First-principles data

DFT (r2SCAN) predicts that Cd2AgGaTe4 [I-42m, tetragonal] has a volume of 32.9 Å³ per atom.

When KNbO3 (P4mm) is measured, the volume is 12.98 Å³/atom (diffraction). SevenNet-0+D3(BJ) (machine-learned potential) predicts that rhombohedral KNbO3 [R3m, rhombohedral] has a volume of 13.3 Å³ per atom.